Computed values

| compound | symmetry | case | functional | remark | result | experiment |
|---|---|---|---|---|---|---|
| rutile-type iridium oxide | - | - | PBEsol | - | DOS within ~0.2 eV of EF 0.484 states/eV per atom | - |
| HoBi | Fm-3m | - | rev-vdW-DF2+U | - | DOS within ~0.2 eV of EF 1.519 states/eV per atom; mean carrier speed at the Fermi energy 1.453 10⁵ m/s; degree of spin polarisation around EF -78.20 %; maximum site-projected spin moment 3.719 Bohr magnetons | ordered moment 10.3 μB (for Ho, give or take 0.6, at a low temperature, by neutron diffraction, on a single crystal) |
| ZnAgLa | #187 | - | PBE | - | DOS within ~0.2 eV of EF 0.766 states/eV per atom; mean carrier speed at the Fermi energy 3.933 10⁵ m/s | - |
| LaPd2Ga3 | P6/mmm | - | r2SCAN | - | DOS within ~0.2 eV of EF 0.383 states/eV per atom | - |
| Cu3Co | #25 | - | RPBE | - | DOS within ~0.2 eV of EF 0.831 states/eV per atom; degree of spin polarisation around EF -56.21 %; maximum site-projected spin moment 1.470 Bohr magnetons | - |
| NbRhCoAg | Pmmm | - | revTPSS | - | DOS within ~0.2 eV of EF 0.242 states/eV per atom; mean carrier speed at the Fermi energy 3.816 10⁵ m/s | - |
| MoZrN2 | #164 | (11-20)-plane biaxial strain: +1.5% | r2SCAN+D3(BJ) | - | DOS within ~0.2 eV of EF 0.294 states/eV per atom; strain energy 9.323 meV per atom; half-trace of the in-plane stress tensor (compression negative) 8.966 GPa | - |
| indium | #139 | - | RPBE | - | DOS within ~0.2 eV of EF 0.480 states/eV per atom; mean carrier speed at the Fermi energy 14.02 10⁵ m/s | - |
| Sr2TiRuO6 | I4/m | +2.4% biaxial strain in the (001) plane | PBE | - | DOS within ~0.2 eV of EF 0.240 states/eV per atom; degree of spin polarisation around EF -85.46 %; maximum site-projected spin moment 1.057 Bohr magnetons; strain energy 12.76 meV per atom; half-trace of the in-plane stress tensor (compression negative) 6.887 GPa | - |
| Ba2CuS3 | P-6 | - | PBE | - | DOS within ~0.2 eV of EF 0.667 states/eV per atom; degree of spin polarisation around EF -40.03 %; maximum site-projected spin moment 0.330 Bohr magnetons | - |
| Pt3SSe5 | P3m1 | -0.5% uniaxial strain along [11-20] | rev-vdW-DF2 | - | DOS within ~0.2 eV of EF 0.163 states/eV per atom; strain energy 0.164 meV per atom; longitudinal stress in uniaxial tension (+) or compression (−) -0.595 GPa | - |
| Sn2CGe | #25 | - | LDA | doubtful | DOS within ~0.2 eV of EF 0.273 states/eV per atom; mean carrier speed at the Fermi energy 8.208 10⁵ m/s | - |